First-principles data

Cs2Pa3ReO12 [R-3m] by r²SCAN -> formation energy relative to the convex hull 68 meV atom⁻¹, energy of cohesion 6.48 eV atom⁻¹, volumetric mass density 6.38 g/cm^3, E_form (SOC) -3.046 eV atom⁻¹
AsGd [#225] by r2SCAN+rVV10 -> average volume per atom 25.2 Å3/atom [lab value: volume 25.08 Å³/atom (diffraction)]
La3NZn [#167] by r2SCAN+rVV10 -> ρλ product along the least favorable axis 86.3 ×10⁻¹⁶ Ω m²
AcCr2NaO8 [#119] by r²SCAN -> electric field gradient (EFG) Vzz at sodium nuclei 0.187 ×10²¹ V/m², electric field gradient asymmetry η at the sodium nucleus 0.00, Na NQCC (absolute value) 0.470 MHz, frequency of the uppermost Na NQR line 0.235 MHz, electric field gradient (EFG) Vzz at actinium nuclei 0.64 ×10²¹ V/m², electric field gradient asymmetry η at the actinium nucleus 0.00
P2SSe3Y6 [#12] by r²SCAN -> second-order elastic constant C11 194 GPa, second-order elastic constant C12 28.0 GPa, second-order elastic constant C13 36.0 GPa, second-order elastic constant C22 159 GPa, second-order elastic constant C23 73.2 GPa, second-order elastic constant C33 147 GPa
AlGeV [#153] by r²SCAN -> Al NQCC (absolute value) 7.37 MHz, frequency of the uppermost Al NQR line 2.21 MHz, electric field gradient (EFG) Vzz at germanium nuclei -6.86 ×10²¹ V/m², electric field gradient asymmetry η at the germanium nucleus 0.22, Ge NQCC (absolute value) 32.5 MHz, frequency of the uppermost Ge NQR line 5.40 MHz
FeInO3 [Pnma] by r2SCAN+U -> effective mass of holes in the a direction 0.70 m₀, mh* (∥ c) 1.1 m₀, mh* along b 30 m₀
AlTeY4 [#62] by r²SCAN -> magnetization M 0.06 μB/atom
CoLa2MnO6 [#12] by r2SCAN+U -> Co NQCC (absolute value) 108 MHz, frequency of the uppermost Co NQR line 23.1 MHz, electric field gradient (EFG) Vzz at manganese nuclei -0.29 ×10²¹ V/m², electric field gradient asymmetry η at the manganese nucleus 0.90, Mn NQCC (absolute value) 2.31 MHz, frequency of the uppermost Mn NQR line 0.621 MHz
Al2Se3 [#9] by r2SCAN+rVV10 -> occupation n_3p per Al atom 1.6, occupation n_4p per Se atom 4.6, band center ε_4p − E_VBM of occupied Se states -2.55 eV
FO4Sb3 [#9] by r²SCAN -> ΔHf -1.57 eV atom⁻¹
Cr2O8SrY [#22] by r2SCAN+U shifted to the HSE06 gap -> n∞ 2.20, high-frequency relative permittivity 4.84, optical constant n at 589 nm 1.39, long-wavelength birefringence 0.064, optical birefringence at 589 nm 1.023, direct absorption edge (α = 1 μm⁻¹) 1.73 eV
LiRhS4 [#14] by HSE06 -> calculated minimum vertical gap between the valence and conduction bands 1.41 eV, calculated band gap in the presence of spin-orbit coupling 0.52 eV, calculated spin-orbit-corrected direct band-gap energy 1.42 eV
La2CuScTe5 [Cmc21] by r2SCAN+rVV10 -> second-order elastic constant C44 26.1 GPa, second-order elastic constant C55 39.1 GPa, second-order elastic constant C66 31.0 GPa
Br8Hg2Ir [#12] by r2SCAN+rVV10 -> calculated band gap Eg 0.25 eV
InMnSe3Ti [#11] by r2SCAN shifted to the HSE06 gap -> calculated offset of the absorption onset above the band gap 0.19 eV, direct absorption edge (α = 10 μm⁻¹) 2.10 eV, direct absorption coefficient at 589 nm 10 per μm, ideal solar cell efficiency for a 0.5 μm thick absorber with direct absorption only 27.7 %